{"compound": "SrMnOTe", "space_group": "Cmcm, no. 63", "method": "DFT-PBEsol", "formation energy [eV/atom]": -1.29}
{"compound": "CuAuClI", "space_group": "Pmm2", "method": "PBE+D3(BJ)", "V/N [A^3/atom]": 23.6}
{"compound": "CuAsBr4", "space_group": "C2/m, no. 12", "system": "at 1 GPa", "method": "PBE+D3(BJ)", "longest Br bond length in the first coordination shell [Å]": 2.765, "volume change [%]": -4.737}
{"compound": "erniggliite (Tl2As2SnS6)", "system": "+2.4% biaxial strain in the (0001) plane", "method": "HSE06@PBE", "calculated direct band gap [eV]": 1.437, "measured": "unstrained Tl2As2SnS6 (P-3): band gap 1.68 eV (powder, diffuse reflectance)"}
{"compound": "LaYGa2O6", "space_group": "P4/mmm, no. 123", "method": "DFT-PBE", "calculated VBM–CBM gap [eV]": 3.08}
{"compound": "Ba2AsNbO6", "space_group": "P4/mmm", "method": "DFT-PBEsol", "remark": "doubtful: it includes the strain energy of another functional's geometry", "formation energy [eV/atom]": -2.48}
{"compound": "HfMoSi", "space_group": "F-43m", "system": "on the lattice of HfCoSi", "method": "DFT-PBEsol", "mean Fermi speed [10⁵ m/s]": 2.738}
{"compound": "6H-SiC", "space_group": "P6_3mc, no. 186", "system": "started as P63mc", "method": "DFT-PBEsol", "structural energy difference relative to the P3m1 form [meV per atom]": -0.36}